Simulation summary

Task: estimate the optB88-vdW result for tetragonal Cr₃Sb₈W [P422] (-1.2% (110) biaxial strain).
Answer: net magnetic moment μ 0.70 μ_B/atom

Task: estimate the PBEsol+SOC result for anti-ThCr2Si2-type BiGd₂O₂ (-2% (001) biaxial strain).
Answer: net magnetic moment μ 2.77 μ_B/atom

Task: estimate the DFT (r2SCAN) result for cubic Fe₂InTi [Fm3̄m] (remark: doubtful).
Answer: net magnetic moment μ 0.97 μ_B/atom

Task: estimate the hybrid DFT (HSE06) result for tetragonal Co₂MgTa [P4/mmm].
Answer: net magnetic moment μ 0.51 μ_B/atom

Q: What does BLYP+U give for orthorhombic iron(III) niobate [Pnc2] (lattice parameters set to ScNbO₄ values)?
A: The net magnetic moment μ is 0.83 μ_B/atom.

Q: What does HSE12s give for tetragonal CoGa₂Nb [P4/mmm]?
A: The net magnetic moment μ is 0.46 μ_B/atom.

Task: estimate the hybrid DFT (HSE06) result for Pb3FeNb2O9 [P-3m1].
Answer: net magnetic moment μ 0.27 μ_B/atom

Task: estimate the PBEsol+SOC result for TaFe3Ni2 [Fmm2].
Answer: net magnetic moment μ 1.24 μ_B/atom

Task: estimate the HISS result for tetragonal Al₂FeRh₃ [P4/mmm] (-1.5% axial strain in the [100] direction).
Answer: net magnetic moment μ 0.71 μ_B/atom

Task: estimate the hybrid DFT (HSE06) result for B2 CoTi [Pm3̄m] ([001]–[110] shear strain: +4.5%).
Answer: net magnetic moment μ 0.46 μ_B/atom

Task: estimate the optB88-vdW+U result for CrBr2Cl [P1].
Answer: net magnetic moment μ 0.75 μ_B/atom

Task: estimate the rVV10 result for hexagonal HfS₂Te₂V [P6̄m2].
Answer: net magnetic moment μ 0.15 μ_B/atom

Task: estimate the PBEsol+SOC result for Ni2In-type CoGeMn (+3% axial strain in the [112̄0] direction).
Answer: net magnetic moment μ 1.09 μ_B/atom
Experiment gives CoGeMn (hexagonal Ni2In-type, P63/mmc) a saturation moment per atom of 0.9267 μB (literature measurement).

Task: estimate the DFT (r2SCAN) result for cubic GaIr₂V [Fm3̄m].
Answer: net magnetic moment μ 0.50 μ_B/atom

Task: estimate the DFT (LDA) result for ZrCo4Sn [F-43m].
Answer: net magnetic moment μ 0.63 μ_B/atom

Task: estimate the r2SCAN+rVV10 result for tetragonal Al₄Co₅Ge [P4/mmm] (+0.5% axial strain in the [001] direction).
Answer: net magnetic moment μ 0.17 μ_B/atom

Task: estimate the DFT (r2SCAN) result for CoPt4Ni [P4/mmm] (+1.5% uniaxial strain along [100]).
Answer: net magnetic moment μ 0.73 μ_B/atom

Q: What does r2SCAN+rVV10 give for cubic CuF₆PdRb₂ [Fm3̄m]?
A: The net magnetic moment μ is 0.10 μ_B/atom.

Q: What does AM05 give for PdNi2Ga [P4/mmm] (+1.6% biaxial strain in the (110) plane)?
A: The net magnetic moment μ is 0.18 μ_B/atom.

Q: What does hybrid DFT (HSE06) give for tetragonal Cu₃Ti₄W [P4/mmm] (lattice parameters set to Ti₄WZn₃ values)?
A: The net magnetic moment μ is 0.41 μ_B/atom.

Task: estimate the PBEsol+SOC result for rhombohedral vanadium disulfide [R3m] (-3.6% strain along the [11̄00] axis, no transverse cell relaxation).
Answer: net magnetic moment μ 0.20 μ_B/atom

Q: What does DFT (LDA) give for MnGa [P213]?
A: The net magnetic moment μ is 1.27 μ_B/atom.

Task: estimate the DFT-PBEsol result for hexagonal HfPV [P6̄2m].
Answer: net magnetic moment μ 0.25 μ_B/atom

Task: estimate the DD-RSH-CAM result for Ba4ZnCuO6 [C2/m].
Answer: net magnetic moment μ 0.08 μ_B/atom

Q: What does DFT (r2SCAN) give for cubic CrIr₃ [Pm3̄m]?
A: The net magnetic moment μ is 0.33 μ_B/atom.

Q: What does hybrid DFT (HSE06) give for cubic Co₂GaTa [Fm3̄m] (-1.2% (001) biaxial strain)?
A: The net magnetic moment μ is 0.50 μ_B/atom.

Task: estimate the DFT (r2SCAN) result for orthorhombic FeGaInMn [Pmmm] (-3% (010) biaxial strain).
Answer: net magnetic moment μ 1.47 μ_B/atom

Q: What does LDA+U give for rhombohedral Mg₃MnSe₂Te₂ [R3m] (remark: not the ground state)?
A: The net magnetic moment μ is 0.62 μ_B/atom.

Task: estimate the HSEsol result for orthorhombic Au₅Ti [Cmmm] (under 10 GPa).
Answer: net magnetic moment μ 0.19 μ_B/atom

Q: What does HISS give for MnCo3 [R-3m] (on the lattice of RuCo3)?
A: The net magnetic moment μ is 2.50 μ_B/atom.
Experiment gives unstrained Co0.75Mn0.25 (alloy, Fm-3m) a saturation moment per atom of 0.5 μB (magnetisation).

Q: What does DFT (LDA) give for tetragonal AlCo₃CuW [I4/mmm]?
A: The net magnetic moment μ is 0.06 μ_B/atom.

Task: estimate the rev-vdW-DF2+U result for orthorhombic C₄CuN₄Ni [Cmcm].
Answer: net magnetic moment μ 0.10 μ_B/atom